Computed values

Crystal, Symmetry, System, observed, Method, Remark, Result
tellurium(001) slab, #221, 6.4 Å thin film, -, PBE, -, nearest-neighbor distance averaged over all atoms 3.163 Å; film thickness measured between the outermost atomic centers 3.163 Å; separation of the closest pair of atoms 3.163 Å
Ni5Ba2Ge4, #12, -, -, PET-OMAD-S (machine-learned potential), -, mean atomic volume 18.6 Å³/atom
MoNb3Ta4C6, #6, -, -, PBEsol, -, heat of formation -0.59 eV/atom
ordered Al0.5In0.25Ga0.25Te, #23, -, -, r2SCAN, -, ω_max(Γ) of the simulation cell 315.6 cm^-1
ordered Hf0.5Zr0.5GeS4, #89, "S-site N (N_S), doped with 12.5% nitrogen", -, PBEsol, -, unit-cell parameter a 6.216 Å; lattice parameter c 5.472 Å; mean shortest interatomic distance from the doping site 1.859 Å; atomic volume change ΔΩ/Ω_0 -6.182 %
bcc elemental iron, -, -, "a = 2.866 Å (bcc, powder XRD), density = 7800 kg/m³ (purified)", PBEsol, -, unit-cell parameter a 2.788 Å; volumetric mass density 8.556 g/cm3; nearest-neighbor distance averaged over all atoms 2.415 Å; mean bond length at the Fe site for 8-fold coordination 2.415 Å
ordered WS1.5Se0.5, #156, "neutral Se vacancy (V_Se), supercell size: 24 atoms, reference: pure elements", -, PET-MAD-S 1.6+D3(BJ) (machine-learned potential), -, E_form 3.04 eV
Ge3Si11, Imm2, "B substituting for Si (site 4 of 11), 9.09% B", -, SCAN, doubtful, total magnetic moment per cell 0.225 μ_B; largest local spin magnetic moment μ_spin 0.038 μ_B
ordered W0.5Mo0.5Ge0.5Si1.5(010) slab, #38, 4.6 Å thin film, -, PET-OMat-S (machine-learned potential), -, surface formation energy 1.85 J/m²
MoTi(010) slab, #65, 13.8 Å thin film, -, LDA, -, work function φ 4.92 eV
SnSi, I-4m2, "(100) surface, 13.4 Å film", -, RPBE, doubtful: it includes the strain energy of another functional's geometry, surface formation energy 0.54 J/m²
Mn2CoNi, P4/mmm, "(110) surface, 8.1 Å film", -, PBEsol, -, surface formation energy 2.45 J/m²
NiTaSi(110) slab, #216, 7.9 Å thin film, -, SevenNet-l3i5 (machine-learned potential), -, surface formation energy 1.87 J/m²
GaScYN3, #156, "Sc-site Pb (Pb_Sc), 1 out of 4", -, r2SCAN+rVV10, -, substitution energy E_sub 7.36 eV
thortveitite-type cadmium diarsenate(110) slab, #12, 11.1 Å thin film, -, PBEsol, doubtful: it includes the strain energy of another functional's geometry, surface formation energy 0.51 J/m²
AlSc3YN5, #8, "neutral N vacancy (V_N) (next to 4 Sc and 2 Y), 50-atom supercell", -, r2SCAN, -, average outward breathing displacement of the defect's nearest neighbours 0.071 Å; maximum change in position of a host atom 0.099 Å
VGeO4, Cmmm, "(100) surface, 9.5 Å film", -, PBEsol, -, work function φ 6.39 eV
O1-cobalt(IV) oxide, #164, "2D form, 4 layers thick", -, rev-vdW-DF2, -, work function φ 7.93 eV
ordered AlIn0.5Ga0.5O3(10-10) slab, #164, 10.9 Å thin film, -, LDA, -, surface formation energy 1.35 J/m²
η-AuSn4, Ccce, -, "AuSn4 (η, Aea2): formation enthalpy = -38.7 kJ/mol (273 K)", PBE, -, heat of formation -0.08 eV/atom
titanium orthosilicate(100) slab, #12, 4.4 Å thin film, -, r2SCAN, -, IP 6.22 eV
cadmium dichloride(001) slab, #58, 9.7 Å thin film, -, rSCAN, -, IP 7.72 eV
TiGeAs2O, #4, -, -, MACE-MPA-0 (machine-learned potential), doubtful: it relaxed to a cell whose proportions differ from the given one's by over 8%, Hill-averaged shear modulus G_H 11.53 GPa; E_VRH 29.21 GPa; ω_max(Γ) of the simulation cell 685.6 cm^-1; alloy formation enthalpy from the Cmc21 parent compounds Ge2As2O and Ti2As2O 57.96 meV atom⁻¹; Hill-averaged Poisson ratio 0.267; longitudinal wave velocity of the polycrystalline aggregate 2.948 km/s
Al6GaYIn4N12, #1, -, -, PBEsol, -, volumetric mass density 5.203 g/cm3; nearest-neighbor distance averaged over all atoms 1.948 Å; unit-cell parameter a 6.323 Å; length of lattice vector b 6.594 Å; lattice parameter c 8.434 Å; mean bond length at the Ga site for 4-fold coordination 1.979 Å